First-principles data

formula	symmetry	system	expt.	functional	remark	result
Al2 In1 O6 Sc1	No. 164	-	-	GW (G0W0@PBE)	-	theoretical minimum direct band gap 4.947 eV
As3 Cd2 I1	No. 15	+1.5% biaxial strain in the (001) plane	-	PBE	-	hole conductivity effective mass (directional harmonic mean) 0.498 m₀
C3 Ge1 Pb3 Sn1	No. 6	-	-	PET-MAD-S 1.6 (machine-learned potential)	without LO-TO splitting	highest Γ-point phonon frequency 494 cm-1
Pt1 Zn1 Zr4	No. 12	+2% biaxial strain in the (001) plane	-	PBEsol	-	density of states within about 0.2 eV of the Fermi energy 0.753 states/eV per atom; strain-induced change in total energy 9.889 meV per atom; mean in-plane normal stress in the tension-positive convention 3.899 GPa
Co1 Cs2 F6 Na1	No. 225	-1% uniaxial strain along [111]	-	PBEsol	doubtful: the average over energy may be far from the value at the Fermi level itself, and can even change the other way	density of states within about 0.2 eV of the Fermi energy 0.748 states/eV per atom
C2 Ga1 Nb1	No. 156	-	-	rSCAN	-	theoretical E$_{gap}$ 0.00 eV
Hf3ZrNb2N6	P3m1	-2% biaxial strain in the (0001) plane	-	PBE	-	cell length a 3.132 angstrom; c-axis lattice parameter 15.88 angstrom; ρ 11.04 g/cc; average nearest-neighbor distance ⟨d$_{NN}$⟩ 2.226 angstrom; shortest bond length from Hf to its first coordination sphere 2.212 angstrom; longest center-to-vertex distance in the Hf coordination polyhedron 2.261 angstrom
Au1 Ga1 O2	No. 99	-	-	LDA	doubtful	density of states within about 0.2 eV of the Fermi energy 0.337 states/eV per atom
Al1 B1 N2	No. 146	-	-	HSE06@PBE	-	theoretical minimum direct band gap 3.450 eV
C2 Cr2 Ta1 Ti1	No. 99	-	-	SevenNet-0 (machine-learned potential)	-	c$_{44}$ 69.79 GPa
Ba2AlTaO6	Fm-3m	-	-	r²SCAN	without LO-TO splitting	highest Γ-point phonon frequency 782 cm-1
strontium nickel tungstate	No. 124	-	-	PBEsol	not the ground state; doubtful: the average over energy may be far from the value at the Fermi level itself, and can even change the other way	density of states within about 0.4 eV of the Fermi energy 0.273 states/eV per atom
cubic lead titanate	-	-	PbTiO3 (P4mm): electronic permittivity 6.25, refractive index 2.668 (ceramic, at 633 nm, 300 K, ellipsometry)	PBEsol	-	lowest optical-branch frequency at the BZ center (negative for an imaginary mode) -149.7 cm-1; average electronic part of the relative permittivity 8.644; zero-frequency electronic refractive index (directional average) 2.940; birefringence n$_{∥}$ − n$_{⊥}$ relative to the optic axis 0.000
F6 Ni1 Ti1	No. 225	-	-	r²SCAN	-	theoretical E$_{gap}$ 2.88 eV
Ni1 Pd1 Pt2 Si4	No. 6	at 10 GPa	-	LDA	-	density of states within about 0.2 eV of the Fermi energy 0.276 states/eV per atom
Se8 Ti3 Zr1	No. 21	-	-	GFN1-xTB (tight binding)	-	volume 22.9 Å³ per atom
Ge1 Mo1 Pd1	No. 189	-	-	MACE-MPA-0 (machine-learned potential)	doubtful: it relaxed to a cell whose proportions differ from the given one's by over 8%; without LO-TO splitting	highest Γ-point phonon frequency 241 cm-1
Al1 Ga1 Ni6	No. 123	at 1.5 GPa	-	PBEsol	-	density of states within about 0.2 eV of the Fermi energy 0.904 states/eV per atom; spin polarisation near the Fermi level -39.20 %; largest on-site spin moment 0.245 Bohr magnetons
Fe1 Ni1 Pd1 Pt1	No. 47	-	-	PBEsol	-	volume 13.0 Å³ per atom
MgSb2O6	P42/mnm	-	-	PBEsol	doubtful	ε(0) 10.7
Heusler TiCo$_{2}$Sn	-	-	-	LDA	doubtful	density of states within about 0.2 eV of the Fermi energy 0.885 states/eV per atom; spin polarisation near the Fermi level -10.19 %
Cd1 Hg2 O6 Zn3	No. 8	-	-	SevenNet-l3i5+D3(BJ) (machine-learned potential)	-	formation enthalpy -0.94 eV/atom
Ca1 Pb1 Se2	No. 166	-	-	MACE-MPA-0 (machine-learned potential)	-	B$_{0}$ 44 GPa
wurtzite indium arsenide	-	-	InAs (F-43m): bulk modulus 58 GPa (300 K)	revPBE	-	B$_{0}$ 46 GPa